Computed values

formula	symmetry	system	method	remark	result	experiment
GeSe	-	sheet	HSEsol	-	conduction band minimum below the vacuum level 3.3 eV	-
FeRhNi₂	F4̄3m	-	DFT-PBEsol	-	heat of formation 0.1 eV/atom	-
Sr2HfTiO6	P4/mmm	P4/mmm order with 33% unlike pairs	DFT-PBE	-	cell volume per atom 13 Å³ per atom	-
ordered In₀.₇₅Al₀.₂₅N	R3m	-	DFT-PBE	-	unit-cell parameter a 3.453 Å; unit-cell edge length c 34.13 Å; theoretical density 6.044 g/cm3; average distance from each atom to its closest neighbor 2.071 Å; distance from aluminum to the closest atom in its first coordination shell 1.875 Å; largest Al–ligand distance in the first coordination shell 2.062 Å	-
WTiO₄	Imm2	-	DFT-PBE	-	calculated band-gap energy 0.0 eV	-
Be2ZnCdO4	Pm	-1% uniaxial strain along [100]	DFT-PBE	doubtful	harmonic average of the effective mass of holes over crystal directions 1.010 mₑ	-
B20 CoGe	-	at 2 GPa	DFT-HSE06	-	calculated band-gap energy 0.0 eV	CoGe (P213) at ambient pressure: band gap = 0 eV (metallic, no gap)
Sn₆C₅Ge	P3m1	-	rev-vdW-DF2	-	theoretical density 6.484 g/cm3; average distance from each atom to its closest neighbor 2.240 Å; unit-cell parameter a 3.644 Å; unit-cell edge length c 18.82 Å; average Sn-site bond length (first coordination sphere) 2.217 Å	-